Calculated properties

Within PET-OMAD-S (machine-learned potential), mohite (Cu2SnS3) is found to have a volume of 19.5 Å³/atom. When it is measured, the volume is 20.11 Å³/atom (diffraction).